First-principles data

[RPBE] K3SmGa3B12S12I in P6_322: average volume per atom = 22 Å3/atom; vs measured: volume 21.05 Å³/atom (293 K, diffraction)
[BEEF-vdW] Cr2GeC MAX phase in P63/mmc: lattice parameter a = 2.957 angstrom, cell parameter along the c axis = 12.045 angstrom; vs measured: a = 2.954, c = 12.107 Å (295 K, powder XRD)
[revPBE] tetragonal BaWO4: lattice parameter a = 5.751 angstrom, cell parameter along the c axis = 13.098 angstrom; vs measured: a = 5.65, c = 12.725 Å (tetragonal)
[PBE] K2Mo2O7 in P-1: average volume per atom = 17 Å3/atom; vs measured: volume 15.79 Å³/atom (diffraction)
[HSE06+D3] zero-dimensional perovskite Cs4PbBr6 in R-3c (remark: the highest of several in any direction): longitudinal-optical (LO) phonon frequency at the Brillouin zone center = 133 cm⁻¹
[BEEF-vdW] Ba2YCu4O8 in Cmmm: average volume per atom = 14 Å3/atom; vs measured: volume 13.42 Å³/atom (11 K, diffraction)
[vdW-DF2] hausmannite (Mn3O4): ΔE_f = -2.0 eV per atom; vs measured: formation enthalpy -1387.8 kJ/mol (298 K)
[vdW-DF2] antifluorite Na2Te: lattice parameter a = 7.383 angstrom; vs measured: a = 7.329 Å (antifluorite)